{"compound": "NiCa₂N₂", "space_group": "C2/m, No. 12", "method": "LDA", "electronic density of states near the Fermi level (within about 0.2 eV) [states/eV per atom]": 0.436}
{"compound": "copper", "space_group": "Fm3̄m, No. 225", "method": "MEAM (force field)", "V/N [Å^3/atom]": 11.8, "observed": "volume = 11.81 Å³/atom (diffraction)"}